Within PET-OMat-S (machine-learned potential), NiPd2PtSi4 in Pm, #6 (remark: without LO-TO splitting) is found to have a highest phonon wavenumber at q = 0 (without LO–TO splitting) of 395 1/cm.
Sn2Au2CuAg in Cmcm, #63 ((001) biaxial strain, ε = -1.2%) was studied in PET-OMat-S (machine-learned potential), where its ΔE vs. the undeformed cell equals 1.836 meV atom⁻¹ and its average in-plane stress (σ_xx + σ_yy)/2 (tensile > 0) equals -1.217 GPa.
Zn2SSe in P3m1, #156 was studied in GW (G0W0 from LDA), where its computed minimum direct band gap equals 2.125 eV.
willemite-II Si3N4 (at 6 GPa) was studied in PBEsol, where its static dielectric constant κ equals 9.5. Experimentally, Si3N4 (phase not stated) at ambient pressure has a static permittivity of 7 (microwave).
SiGe7 in Pmm2, #25 ((100) biaxial strain, ε = +2%) was studied in GFN1-xTB (tight binding), where its ΔE vs. the undeformed cell equals 6.870 meV atom⁻¹ and its average in-plane stress (σ_xx + σ_yy)/2 (tensile > 0) equals 2.282 GPa.
hexagonal CuS was studied in rev-vdW-DF2, where its N(E) within ~0.4 eV of E_F equals 0.343 states/eV per atom.
NiTiSi in F-43m, #216 ((110) biaxial strain, ε = -2.4%) was studied in PBE, where its ρ_calc equals 5.336 g/cm3, its ⟨d_NN⟩ equals 2.363 angstrom, its shortest Ni–neighbor distance in the first coordination shell equals 2.361 angstrom, its largest Ni–ligand distance in the first coordination shell equals 2.415 angstrom and its (110) out-of-plane strain equals 1.549 %.
CoNiGe2 in P21 was studied in PBEsol, where its formation energy equals -0.27 eV atom⁻¹.
Pd3La7 in P63mc, #186 was studied in r²SCAN, where its atomic volume equals 30.8 Å³/atom.
GeZr2O6 in C222, #21 (lattice fixed to that of GeTi2O6) was studied in HSE06, where its computed band-gap energy equals 6.00 eV.
Within optB88-vdW, GaLiTe2 in R3m, #160 is found to have an atomic volume of 30.1 Å³/atom.
Cu2S in Pn-3m, #224 was studied in r²SCAN, where its atomic volume equals 19.7 Å³/atom. As measured, Cu2S (P43212) has a volume of 15.02 Å³/atom (diffraction).
Within PBE+SOC, InPdY2Ge4 in P4/mmm, #123 is found to have a N(E) within ~0.2 eV of E_F of 0.469 states/eV per atom.
Within PBE+D3(BJ), SnWS3Se in P3m1, #156 ((0001) biaxial strain, ε = -2%) is found to have an a-axis lattice constant of 3.288 angstrom, a unit-cell parameter c of 12.71 angstrom, a ρ_calc of 6.663 g/cm3, a ⟨d_NN⟩ of 2.525 angstrom, a shortest W–neighbor distance in the first coordination shell of 2.437 angstrom and a largest W–ligand distance in the first coordination shell of 2.438 angstrom.
Within LDA, SrFe2HfO6 in R32 is found to have a N(E) within ~0.2 eV of E_F of 0.414 states/eV per atom, a spin polarisation of the electronic states near the Fermi level of -75.44 % and a maximum site-projected spin moment of 2.525 μ_B.
NbTaSb2 in Imm2, #44 was studied in PET-OMAD-S (machine-learned potential), where its atomic volume equals 20.7 Å³/atom.